Compound  Space group  System  experiment  Method  Remark  Result
LaHgTe₂  #166  -  -  SevenNet-0 (machine-learned potential)  -  elastic constant C11 26.07 GPa; elastic constant C12 18.20 GPa; elastic constant C13 6.91 GPa; elastic constant C33 15.84 GPa; elastic constant C44 -15.95 GPa
dhcp palladium  #194  -  Pd (Fm-3m): volume 14.71 Å³/atom (diffraction)  SevenNet-0 (machine-learned potential)  -  volume 15.5 Å³/atom
GaIn₄ScN₆  #156  (0001) plane strained biaxially by +1%  -  SevenNet-0 (machine-learned potential)  -  volume 15.3 Å³/atom
GeSb₇  #160  -  -  PBE  -  density 6.239 g/cm³; mean distance to the nearest neighbour 2.859 Å; lattice constant a 8.512 Å; lattice constant c 11.77 Å; mean distance from the Ge site to its 6 nearest neighbours 3.153 Å
ordered InP₀.₂₅As₀.₅Sb₀.₂₅  #38  -0.8% [010] uniaxial strain  -  MACE-MPA-0 (machine-learned potential)  -  volume 30.3 Å³/atom
Ag₆GeCrS₈  #6  -  -  PET-OMAD-S (machine-learned potential)  -  volume 21.1 Å³/atom
Sc3InAl2N6  Cm  -  -  SevenNet-l3i5 (machine-learned potential)  -  bulk modulus 192 GPa
ordered W₀.₅Mo₀.₅Co₃  #123  -  -  PBE  -  net moment 0.19 μB/atom
Co15Al4  P4/mmm  -3% biaxial strain in the (001) plane  -  MEAM (force field)  -  energy relative to the unstrained cell 20.66 meV/atom; mean in-plane stress, positive in tension -9.425 GPa
IrCo2  P-3m1  -1.2% uniaxial strain along [0001]  -  r²SCAN  not the ground state  density of states within about 0.2 eV of the Fermi level 1.011 states/eV per atom; mean Fermi velocity 3.752 10⁵ m/s; spin polarisation near the Fermi level -56.88 %; largest spin moment on one atom 2.019 μB
AuTeI  #14  (010) plane strained biaxially by -3%  unstrained AuTeI (P21/c): optical gap 0.9 eV (approximate value, spectral reflectance)  PBE0@PBE  -  theoretical band gap 1.58 eV
ordered Sc₀.₆In₀.₂Ga₀.₂N  #160  -  -  PBEsol  doubtful: it includes the strain energy of another functional's geometry  energy of formation -1.45 eV/atom
FeMgO₂  #166  +1.6% (0001) biaxial strain, out-of-plane dimension fixed  -  PBE  -  theoretical band gap 0.00 eV
ordered Si₀.₅Sn₀.₅  #156  -  -  PBE  doubtful: it includes the strain energy of another functional's geometry  energy of formation 0.19 eV/atom
1T-hafnium disulfide  -  -  band gap 2.0 eV (1T layered)  HSE06@PBE  -  theoretical band gap 1.75 eV
ZnPbMgS₃  #156  -  -  PET-MAD-S 1.6 (machine-learned potential)  -  shear modulus (Hill average) 14.40 GPa; Young's modulus (Hill average) 40.59 GPa; elastic constant C11 99.51 GPa; elastic constant C12 69.17 GPa; elastic constant C13 49.50 GPa; elastic constant C33 140.6 GPa
Ti₂LuNaO₆  #38  -  -  CHGNet 0.3.0 (machine-learned potential)  -  volume 12.0 Å³/atom
ordered AlAs₀.₇₅Sb₀.₂₅  #8  (010) plane strained biaxially by +0.5%  -  GFN1-xTB (tight binding)  -  volume 22.7 Å³/atom
AgYOS  Pmm2  -  -  PBE  -  mean electron mass 0.47 m_e
Al₂ScYO₆  #14  -  -  MACE-MPA-0 (machine-learned potential)  -  shear modulus (Hill average) 45.66 GPa; Young's modulus (Hill average) 120.6 GPa
Ni3PtSi4  Pm  +6.75% shear strain between [100] and [010]  -  r2SCAN+rVV10  -  theoretical band gap 0.00 eV
CsCl-type SiRu  -  cell parameters taken from AlRu  -  PBEsol  -  bulk modulus 198 GPa
LaY  P-6m2  +2.4% biaxial strain in the (0001) plane  -  SCAN  doubtful  energy relative to the unstrained cell 6.362 meV/atom
Mn2O3  R-3c  no spin  Mn2O3 (ζ, perovskite, P-1): band gap 0.45 eV (direct)  HSE03  -  theoretical band gap 0.00 eV